Calculated properties

At the AM05 level, ordered SrNiCuSi₀.₅Ge₀.₅ in P3m1, trigonal (1/1 superlattice) (remark: doubtful: it includes the strain energy of another functional's geometry) shows a formation energy from the elements of -0.3 eV/atom.
At the r2SCAN-L level, Zr6SnPb in P-6m2 (1 + 1 superlattice) shows a density of electronic states g(E) within roughly 0.4 eV on either side of the Fermi level of 0.985 states/eV per atom.
At the HSE06 level, Mn₂CoSn in F4̄3m, cubic shows a net spin moment of 2.2 μB/atom. When Mn2CoSn (F-43m) is measured, the saturation moment per atom is 0.745 μB (polycrystal, 5 K, SQUID).
At the SevenNet-l3i5 (machine-learned potential) level, Li2RuIrNi2Ga2 in P-4m2 (1 + 1 superlattice) shows a formation energy from the elements of -0.3 eV/atom.
At the r2SCAN-L level, HgSnSe in Cmme, orthorhombic shows a calculated band gap E_g of 0.0 eV.
At the HSE06 level, RbAlP in C2/m, monoclinic shows a calculated band gap E_g of 1.2 eV.
At the MACE-MPA-0 (machine-learned potential) level, YbPdPtPb in P4/mmm, tetragonal (2/2 superlattice) shows a volume per atom of 20 Å3/atom.
According to mBEEF, MoWFe2Pt4 in P4/mmm (1 + 1 superlattice) has a formation energy from the elements of -0.4 eV/atom.